DFT results

formula & space group & case & theory & remark & result & measured \\
\hline
Pt2Cd3 & P-3m1 & - & PBEsol & - & density of states within about 0.2 eV of the Fermi energy 0.381 states/eV per atom; G$_{Hill}$ 27.81 GPa; modulus of elasticity (Hill average) 77.47 GPa; second-order elastic constant C$_{11}$ 155.9 GPa; second-order elastic constant C$_{12}$ 112.4 GPa; second-order elastic constant C$_{13}$ 78.14 GPa & - \\
Sn$_{3}$S$_{2}$Se$_{4}$ & No. 8 & +1.5% isotropic strain within the (001) plane & PET-OMat-S+D3(BJ) (machine-learned potential) & - & average volume per atom 25.2 Å3/atom & - \\
GaSnSe$_{3}$ & No. 162 & +1.5% isotropic strain within the (0001) plane & LDA & - & average volume per atom 25.4 Å3/atom & - \\
Sc3In2AlN6 & P-3m1 & - & r2SCAN & without LO-TO splitting & maximum zone-center phonon frequency (no LO-TO splitting) 689 cm⁻¹ & - \\
Sc$_{4}$PAsBi$_{2}$ & No. 10 & - & MACE-MPA-0 (machine-learned potential) & - & average volume per atom 23.1 Å3/atom & - \\
AgTl$_{2}$GaF$_{6}$ & No. 164 & - & PBEsol & - & bulk modulus K 14 GPa & - \\
Sr$_{2}$HFCl$_{2}$ & No. 115 & - & optPBE-vdW & - & CBM effective mass 0.54 m0 & - \\
SnGeTiO$_{6}$ & No. 149 & - & PBEsol & doubtful & CBM effective mass 0.33 m0 & - \\
AuCrS2 & R-3m & +2% biaxial strain in the (10-10) plane, other dimensions held & WC & - & net magnetic moment μ 0.00 Bohr magnetons per atom & - \\
In$_{4}$AlAs$_{5}$ & No. 119 & - & PBEsol & - & E$_{form}$ -0.23 eV per atom & - \\
Nb$_{3}$MoRu$_{2}$ & No. 123 & - & PBEsol & doubtful & density of states within about 0.2 eV of the Fermi energy 0.773 states/eV per atom & - \\
Y$_{4}$O & No. 221 & - & vdW-DF3-opt2 & without LO-TO splitting & maximum zone-center phonon frequency (no LO-TO splitting) 273 cm⁻¹ & - \\
TaNi$_{6}$Si$_{4}$ & No. 187 & - & HSE06 & - & wavenumber of the lowest-lying optical phonon at the Brillouin zone centre (negative if imaginary) 110.5 cm⁻¹ & - \\
lithium aluminum telluride & No. 164 & - & SCAN+rVV10 & - & harmonic average of the effective mass of holes over crystal directions 0.344 m0 & - \\
Heusler Co$_{2}$FeSi & - & -3.6% [001] uniaxial strain & r2SCAN+SOC & - & density of states within about 0.2 eV of the Fermi energy 0.253 states/eV per atom; largest atomic spin magnetic moment 3.076 μB; largest single-atom μ$_{orb}$ (magnitude) 0.039 μB & unstrained Co2FeSi (L2_1 full Heusler, Fm-3m): ordered moment = 2.6 μB (for Fe, 300 K, XMCD at L2) \\
Ba$_{2}$CaO$_{3}$ & No. 15 & +3.6% [001]/[010] shear strain & r2SCAN+D4 & - & wavenumber of the lowest-lying optical phonon at the Brillouin zone centre (negative if imaginary) 45.24 cm⁻¹; mean high-frequency relative permittivity 3.725; directionally averaged long-wavelength refractive index 1.930 & - \\